SevenNet-l3i5 (machine-learned potential) predicts that RhBi2 (C2/m) has a volume of 26 Å³/atom. Measurements on RhBi2 (P21/c) find a volume of 24.14 Å³/atom (diffraction).
r2SCAN predicts that AlKFr₂Cl₆ (Fm-3m) (remark: doubtful) has a hole mass (harmonic mean over directions) of 2.546 m_e.
r2SCAN gives PtNi3 (I4/mmm) (spins alternating (100) planes) a volume of 12 Å³/atom.
SevenNet-l3i5+D3(BJ) (machine-learned potential) predicts that Hg₄STe₃ (P-43m) (+1.5% biaxial strain in the (001) plane) has a volume of 33 Å³/atom.